Simulation summary

Crystal  Symmetry  Case  expt.  Theory  Result
BeZnGe$_2$Sb$_3$P  P1  fixed BeZnSi$_2$Sb$_3$P cell  -  GW (G0W0@r2SCAN)  calculated smallest direct gap 1.017 eV
SrZn$_2$N$_2$  P$\bar{3}$m1  -  band gap 1.6 eV (powder)  HLE17  calculated smallest direct gap 1.157 eV
KLi$_4$NBr$_2$  R$\bar{3}$m  -  -  PBE0-1/3  calculated smallest direct gap 3.410 eV; shear modulus (Hill average) 17.27 GPa; Young's modulus (Hill average) 43.76 GPa; elastic constant C11 50.72 GPa; elastic constant C12 24.13 GPa; elastic constant C13 16.11 GPa
ordered Cd$_{0.5}$Zn$_{0.5}$Te  R3m  sheared by +4.5% between the [1$\bar{1}$00] and [0001] axes  -  DFT-LDA  calculated smallest direct gap 0.458 eV
Al$_3$GaP$_2$As$_2$  Amm2  -  -  HISS  calculated smallest direct gap 2.443 eV
B4 magnesium selenide  -  -1.2% biaxial strain parallel to (10$\bar{1}$0)  unstrained MgSe (zinc blende, F-43m): band gap 4.05 eV (300 K)  RS-DDH  calculated smallest direct gap 4.117 eV
InAl$_3$P$_2$Sb$_2$  R3m  -  -  r2SCAN0  calculated smallest direct gap 2.098 eV
BaCa3Te4  Pm-3m  -  -  DFT (r2SCAN)  calculated smallest direct gap 1.939 eV
Li2PdO2  Immm  -  -  hybrid DFT (HSE06)  calculated smallest direct gap 3.735 eV
ordered MgSe$_{0.5}$Te$_{0.5}$  I$\bar{4}$2d  pressure: 3 GPa  -  hybrid DFT (HSE06)  calculated smallest direct gap 3.507 eV
LuScAu$_2$O$_6$  P2/m  fixed ScGaAu$_2$O$_6$ cell  -  DFT (PBEsol)  calculated smallest direct gap 0.951 eV
A-type lanthanum oxide  -  uniaxial [1$\bar{1}$00] strain of +1.5%, laterally clamped  La2O3 (C-form, Ia-3): optical gap 5.6 eV (film, onset of strong absorption, UV absorption edge)  DFT (r2SCAN)  calculated smallest direct gap 4.347 eV
MgZn$_5$Te$_6$  P3m1  -  -  hybrid DFT (HSE06)  calculated smallest direct gap 2.254 eV
spinel ZnGa2O4  Fd-3m  +3% uniaxial strain along [110], other dimensions held  -  mBJ  calculated smallest direct gap 4.449 eV
SrCa$_2$Te$_3$  P$\bar{3}$m1  -  -  hybrid DFT (HSE06)  calculated smallest direct gap 3.373 eV; hole mass (harmonic mean over directions) 0.338 m_e
BaSrCa$_2$O$_2$Te$_2$  P3m1  -  -  TASK  calculated smallest direct gap 3.780 eV